Computed values

CuAu-ordered GaP$_{0.5}$As$_{0.5}$ (space group P-4m2, tetragonal) by DFT-LDA -> calculated bandgap 1.0 eV; vs measured: GaP0.5As0.5 (alloy, F-43m): band gap 2.05 eV
ordered Mg$_{0.2}$Zn$_{0.8}$O (space group Cm, monoclinic), biaxially strained by +0.5% in the (100) plane by r2SCAN meta-GGA -> length of lattice vector a 10.69 Å, length of lattice vector b 3.247 Å, cell length c 7.932 Å, crystallographic density D$_x$ 5.104 g/cm³, average nearest-neighbor distance ⟨d$_{NN}$⟩ 1.971 Å, shortest Mg–neighbor distance in the first coordination shell 1.961 Å
Hf$_3$SiCN$_3$ (space group P4mm, tetragonal) by PET-OMAD-S (machine-learned potential) -> V/N 11 Å³/atom
In3GaSe4 (space group P3m1), -0.5% biaxial strain in the (11-20) plane by PBE+D3(BJ) -> length of lattice vector a 3.950 Å, cell length c 16.52 Å, crystallographic density D$_x$ 5.413 g/cm³, average nearest-neighbor distance ⟨d$_{NN}$⟩ 2.612 Å, shortest Se–neighbor distance in the first coordination shell 2.532 Å, maximum first-shell Se–neighbour separation r$_{max}$ 2.644 Å
cesium hexachloroplatinate (space group Fm$\bar{3}$m, no. 225) by r2SCAN meta-GGA -> frequency of the lowest Γ-point optical mode (negative values denote imaginary frequencies) 51.64 cm⁻¹, average electronic part of the relative permittivity 2.996, direction-averaged n(0) 1.731, refractive index difference n$_e$ − n$_o$ 0.000; vs measured: refractive index 1.757 (on a powder)
ordered Hf$_{0.25}$Ti$_{0.25}$Zr$_{0.5}$O$_2$ (space group P-42m, tetragonal) by r2SCAN meta-GGA (remark: doubtful) -> electron effective mass 2.04 m_0
PbAs$_2$S$_4$ (space group Pnma, orthorhombic), -2.25% strain along [001], no Poisson relaxation by HSE06@PBE -> calculated smallest valence-to-conduction band gap at the same k-point 1.523 eV
NaLaZr2O6 (space group Fm-3m) by GGA-PBE (remark: doubtful) -> average nearest-neighbor distance ⟨d$_{NN}$⟩ 2.241 Å, length of lattice vector a 8.278 Å
NbW$_2$MoSi$_8$ (space group P2/m, monoclinic), (010) biaxial strain, ε$_∥$ = +2.25%, ε$_⊥$ = 0 by DFT-LDA -> average nearest-neighbor distance ⟨d$_{NN}$⟩ 2.636 Å, shortest Mo–neighbor distance in the first coordination shell 2.635 Å, maximum first-shell Mo–neighbour separation r$_{max}$ 2.692 Å
K$_2$VSi$_3$O$_9$ (space group R3, rhombohedral) by PBE+U -> magnetic moment 0.1 Bohr magnetons per atom
HfSn3O8 (space group P2) by SCAN -> directionally averaged hole effective mass (harmonic mean) 2.422 m_0
Ba3Zr2TiO9 (space group P4/mmm) by r2SCAN meta-GGA -> V/N 14 Å³/atom